Computed values

When Cu-site Zn (Zn_{Cu}) in Cu3 Ge2 Sc3 Si1 (P31m) (1/9 substitution) is calculated with r2SCAN meta-GGA, the N(E) within ~0.4 eV of E_F is 0.241 states/eV per atom.
When Co-site Zn (Zn_{Co}) (site 1 of 2) in C14 TaCo2 (1/24 substitution) is calculated with r2SCAN meta-GGA, the substitution energy E_sub is 0.2 eV.
When Pt-site Ga (Ga_{Pt}) in delafossite PtCoO2 (1/7 substitution) is calculated with OFR2 (remark: doubtful: it includes the strain energy of another functional's geometry), the substitution energy E_sub is -1.4 eV.
We ran DFT (PBEsol) on the (11-20) F6 Li1 Pd1 Rb1 surface (P312) (5.2 Å slab) and found that its E_surf is 0.7 J/m^2.
When a neutral Hf vacancy (site 2 of 4) in Hf4SSe3Te4 (Pm) (24-atom cell, from the pure elements) is calculated with PET-OMat-S (machine-learned potential) (remark: doubtful: it includes the strain energy of another functional's geometry), the formation enthalpy is 4.3 eV.
When Y2Ta2C3 (C2/m) is calculated with HSE06 hybrid DFT, the calculated E_g is 0.0 eV.
When Ir2 S3 (Pbcn) is calculated with mBEEF (remark: doubtful: it includes the strain energy of another functional's geometry), the ΔH_f is -0.3 eV/atom. Experiment gives Ir2 S3 (Pbcn) a formation enthalpy of -56 kcal/mol, or -0.486 eV/atom (298 K).
When Mn substituting for Ru in hcp Ru (P63/mmc) (1 in 36) is calculated with DFT (PBEsol), the N(E) within ~0.4 eV of E_F is 0.780 states/eV per atom.
When a neutral Te-on-Cu antisite in SrScCuTe3 (P21/m) (24-atom cell, from the pure elements) is calculated with r2SCAN meta-GGA, the formation enthalpy is 1.3 eV.
When Al substituting for Cu in infinite-layer SrCuO2 (P4/mmm) (12.5% Al) is calculated with DFT (PBEsol), the N(E) within ~0.4 eV of E_F is 0.161 states/eV per atom.
When a neutral As vacancy (next to 4 Al) in InAl3P2As2 (Amm2) (32-atom cell) is calculated with HSE06 hybrid DFT (remark: doubtful: the moment doesn't fit the electron count, so bands are partly filled on this k-mesh), the calculated maximum bandgap in the neighbourhood of the Fermi energy is 0.718 eV, the calculated energy gap between occupied and unoccupied states is 0.000 eV, the total spin magnetic moment of the cell is 0.501 Bohr magnetons and the max. atomic spin moment m_s is 0.042 Bohr magnetons.
When the (110) Au3 Y4 Zn1 surface (P4/mmm) (10.1 Å slab) is calculated with vdW-DF-cx, the N(E) within ~0.2 eV of E_F is 0.796 states/eV per atom.
We ran HSE06 hybrid DFT on Si-site Re (Re_{Si}) in beta-Lu2Si2O7 (1/6 substitution) (remark: doubtful: two programs disagree under PBEsol) and found that its max. atomic spin moment m_s is 0.517 Bohr magnetons.
When Ba3 Ca1 Ga3 (P6_3/mmc) is calculated with HSE06 hybrid DFT, the N(E) within ~0.4 eV of E_F is 0.483 states/eV per atom.
We ran r2SCAN meta-GGA on CrB-type ZrSi and found that its unit-cell edge length a is 3.773 Å, its b is 9.945 Å and its c-axis length is 3.757 Å. Measurements on it find a = 3.764, b = 9.917, c = 3.748 Å (diffraction, on the paper's own axes).
We ran r2SCAN meta-GGA on Sn substituting for Sc (site 3 of 4) in Sc5In3N8 (P2/m) (1 in 10) and found that its unit-cell edge length a is 6.453 Å, its b is 3.243 Å, its c-axis length is 9.107 Å, its average distance from the impurity site to the 6 nearest atoms is 2.238 Å and its relative change in volume per atom is 0.547 %.